Calculated properties

According to r2SCAN+rVV10, antiperovskite Sr3GeO (space group Pnma) has a CB to CB+1 separation ΔE at the CBM k-point of 0.07 eV, a minimum energy spacing between the highest and second-highest valence bands near the band edge of 0.00 eV, a minimum eigenvalue of the hole effective-mass tensor of 0.26 m0, a highest hole effective mass in any crystal direction of 0.28 m0, a magnitude of the exchange splitting of the valence band edge of 0.00 eV and a splitting between the top two valence bands at the VBM of 0.02 eV.

At the r2SCAN+rVV10 level, CdBeSe2 (010) (space group Pna21) shows a surface energy γ of 0.50 J m⁻².

According to r2SCAN meta-GGA, CuAu-ordered GaAlAs2 (112) has an ionization energy of 5.40 eV.

At the HSE06 with independent particles, at long wavelengths level, InGeSe (space group R-3m) (wavelength: 850) shows a n(0) (HSE06, IPA) of 2.98 and a long-wavelength birefringence in the independent-particle approximation with HSE06 bands of 0.103.

At the r2SCAN meta-GGA level, La2PtZn (space group Pmmn) (no spin) shows a D_calc of 8.78 g/cm3, a cohesive energy E_c of 4.51 eV/atom and a density of states at the Fermi energy of 0.624 per eV per atom.

At the r2SCAN+U level, MnO2 (space group P-31m) shows a net magnetic moment μ of 0.00 μB/atom.

At the r2SCAN+rVV10 level, the (31-2) surface of KPb4S5 (space group C2/m) shows an ionization energy of 4.64 eV.

According to r2SCAN+rVV10, Zn2Cr5(PO4)6 (space group P-1) has an atomic volume of 10.8 Å³/atom.

At the r2SCAN meta-GGA level, rhombohedral In2O3 shows a phonon thermal conductivity κ_ph in the direction where it is highest, from the Boltzmann equation with r2SCAN at 300 K of 16.08 W/m-K and a r2SCAN gain in phonon thermal conductivity at 300 K with all elements monoisotopic of 0.1 %.

At the DFT (PBEsol) level, V3Cr2B6 (101) (space group Cmmm) (no spin) shows a work function of 4.85 eV.

At the strained cells' stresses (r2SCAN+rVV10) level, CdZn4Te5 (space group P3m1) shows a longitudinal modulus M passed to AMSET of 78 GPa.

At the r2SCAN meta-GGA level, half-Heusler NbRuSb (100) (space group F-43m) shows a surface energy γ of 2.20 J m⁻².

According to r2SCAN meta-GGA, SrCa2Lu6O12 (space group P-6) has a phonon thermal conductivity κ_ph in the direction where it is highest, from the Boltzmann equation with r2SCAN at 300 K of 3.87 W/m-K.

At the r2SCAN+U level, CaCo2F6 (space group P-31m) shows a modulus of rigidity of 31 GPa and an elastic modulus (E) of 83 GPa.

At the r2SCAN meta-GGA level, TiSiO4 (space group Cmmm) shows an incompressibility of 269 GPa.

At the r2SCAN meta-GGA level, BaPtGe3 (space group I4mm) shows a ratio of the second-largest to the largest principal plasma energy of 1, a solar absorptance of a flat surface of 43 %, a luminous transmittance in daylight (10 nm film) of 26 %, a plasmonic quality factor −ε_1/ε_2 at 633 nm of 0.00, a reflectivity at 633 nm of 50 % and a difference in %R between polarizations (λ = 633 nm) of 3 points.

According to r2SCAN meta-GGA, YMgCd (11-22) (space group P-62m) has a surface energy γ of 1.16 J m⁻².

According to r2SCAN meta-GGA, MnAu5 (space group Pmmn) has a largest atomic magnetic moment of 4.33 μB, a μ_0M_s of 0.00 T, a magnitude of the spin polarisation of the Fermi-level density of states of 0.00 % and an energy of the lowest non-ferromagnetic order relative to the ferromagnetic state of -43 meV per magnetic atom.

At the r2SCAN+rVV10 level, B1 ScSb shows an atomic volume of 25.1 Å³/atom. Experiment gives it a volume of 25.14 Å³/atom (diffraction).

According to strained cells' stresses (r2SCAN), Cd2Ge2AsP3 (space group C2) has a longitudinal modulus M passed to AMSET of 120 GPa.

At the r2SCAN meta-GGA level, SrRh5As2 (space group Immm) shows an incompressibility of 154 GPa.

At the optB86b-vdW level, Zn2In2S5 (space group R3m) shows an atomic volume of 22.1 Å³/atom. Experiment gives it a volume of 22.00 Å³/atom (diffraction).

According to r2SCAN meta-GGA, CaNiZn (11-22) (space group P-62m) (no spin) has a surface energy γ of 0.97 J m⁻².

According to r2SCAN meta-GGA, ZrNF (space group P21/c) has a D_calc of 5.43 g/cm3, an E_hull (compound itself excluded from the hull) of -100 meV per atom and a cohesive energy E_c of 6.62 eV/atom.